First-principles data

Sn$_{2}$Tl$_{2}$TeS$_{2}$ (space group R$\bar{3}$m, No. 166) by HSE06+D3 -> formation energy -0.35 eV per atom
Ca$_{2}$SiO$_{4}$ (calcium orthosilicate) (space group Fddd, No. 70) by PBEsol ΔSCF, scaled to measurement -> estimated energy of Ce³⁺'s lowest 4f-5d absorption 3.52 eV